CoKO2 (space group R-3m)
functional: DFT (PBEsol)
atomic volume: 10.9 Å3/atom
measured: CoKO2 (P4/nmm): volume = 14.36 Å³/atom (diffraction)

BiNS2F6 (space group Cmmm), +1.5% shear strain between [100] and [010]
functional: PBEsol+D3
remark: doubtful
harmonic average of the effective mass of holes over crystal directions: 3.027 m_0

CoHfSi (space group Pnma), (001)-plane biaxial strain: +2.4%
functional: DFT (r2SCAN)
remark: doubtful
ΔE vs. the undeformed cell: 15.32 meV atom⁻¹

Fe2NiPt (space group P4/mmm)
functional: SCAN+rVV10
total magnetic moment per atom: 1.76 μB per atom

C7H6ClN3O4S2 (space group P1), +1% biaxial strain in the (001) plane
functional: DFT (LDA)
remark: doubtful
harmonic average of the effective mass of holes over crystal directions: 6.101 m_0

Mg2BeCd2HgSe6 (space group Pm)
functional: DFT (r2SCAN)
mass density: 5.116 g cm⁻³
mean distance to the closest neighbouring atom: 2.479 angstrom
cell length a: 7.238 angstrom
lattice parameter b: 4.169 angstrom
unit-cell parameter c: 10.29 angstrom
conventional unit-cell parameter β: 90.19 °

Zr2FeSi2 (space group C2/m)
functional: PET-OMat-S (machine-learned potential)
E_f: -0.84 eV per atom

Mn8NbNi3 (space group P3m1)
functional: DFT (r2SCAN)
remark: doubtful
total magnetic moment per atom: 0.95 μB per atom

Y2CoTiO6 (space group R-3)
functional: PBEsol+DMFT
calculated bandgap energy: 2.94 eV

Ba2LaO6Sb (space group R-3), (0001)-plane biaxial strain: -1%
functional: PET-OMat-S (machine-learned potential)
ΔE vs. the undeformed cell: 1.909 meV atom⁻¹
average in-plane normal stress (+ tensile, − compressive): -1.855 GPa

O2SbSc2 (space group I4/mmm)
functional: SevenNet-l3i5 (machine-learned potential)
E_f: -2.50 eV per atom

IrCo5Ag2 (space group Amm2), +1% uniaxial strain along [001]
functional: DFT (r2SCAN)
electronic density of states near the Fermi level (within about 0.2 eV): 0.696 states/eV per atom
spin polarisation in the vicinity of the Fermi level: -64.39 %
maximum spin magnetic moment on a single atom: 2.112 μB
ΔE vs. the undeformed cell: 0.573 meV atom⁻¹
stress along the uniaxial loading direction (positive for tension): 1.432 GPa